Q: What does r²SCAN give for a sheet of PtSSe (-1.5% biaxial strain in its plane)?
A: The ionization potential (IP) is 6.15 eV.

Q: What does GGA-PBE give for CrNbN (space group No. 129) ((001) in-plane biaxial strain of -1.5%, no out-of-plane cell relaxation)?
A: The electronic DOS in a window of about ±0.2 eV centered on the Fermi energy is 0.352 states/eV per atom, the strain energy is 12.66 meV/atom and the average in-plane stress (tensile positive) is -12.61 GPa.

Task: estimate the LDA result for Al5Cu6 (space group No. 15) ((001) in-plane biaxial strain of +3%, no out-of-plane cell relaxation).
Answer: electronic DOS in a window of about ±0.4 eV centered on the Fermi energy 0.347 states/eV per atom

Q: What does GGA-PBEsol give for Pt3CoGeSi3 (space group No. 6) ((010) in-plane biaxial strain of +2%, no out-of-plane cell relaxation)?
A: The electronic DOS in a window of about ±0.2 eV centered on the Fermi energy is 0.318 states/eV per atom.

Q: What does HSEsol give for an isolated sheet of hafnium diselenide?
A: The ionization potential (IP) is 6.00 eV.

Q: What does r²SCAN+rVV10 give for Nb2WV2C5 (space group No. 166)?
A: The electronic DOS in a window of about ±0.2 eV centered on the Fermi energy is 0.501 states/eV per atom.

In experiments on In2O3 (Ia-3), the band gap is 2.62 eV (single crystal, indirect forbidden, optical absorption).
Q: What does HSEsol give for indium(III) oxide (space group No. 12)?
A: The calculated E_g is 2.16 eV.

In experiments on WS2 (single layer, P63/mmc), the hole mass is 0.4 m_e (monolayer, film, 110 K, ARPES).
Task: estimate the PBE+D3(BJ) result for WS2 (space group P63/mmc) (-1.2% uniaxial strain along [11-20]).
Answer: hole effective mass (harmonic mean over directions) 0.647 m0, strain energy 2.058 meV/atom and uniaxial stress σ (positive in tension) -3.048 GPa

Task: estimate the PBE0 result for GeC (space group P63/mmc).
Answer: calculated E_g 1.76 eV

Q: What does r²SCAN+rVV10 give for NaV2O5 (space group Pmmn) (started as Pmn21) (remark: doubtful: it includes the strain energy of another functional's geometry)?
A: The enthalpy of formation is -2.59 eV/atom.

Task: estimate the GGA-PBE result for B2 GaNi (space group No. 221).
Answer: elastic stiffness constant C44 80.80 GPa and VRH Poisson's ratio 0.373

Experimentally, AlPO4 (P3221) has an electronic permittivity of 2.35 (along c, optical value quoted from Weber's handbook). Experimentally, AlPO4 (cristobalite type) has a refractive index of 1.465 (at 589 nm).
Q: What does r²SCAN give for aluminium phosphate (space group No. 82)?
A: The lowest zone-center optical phonon frequency (negative if imaginary) is 126.9 1/cm, the relative permittivity ε_r (electronic contribution, averaged over directions) is 2.093, the long-wavelength refractive index n_∞ averaged over polarisation directions is 1.447 and the n_e − n_o is 0.003.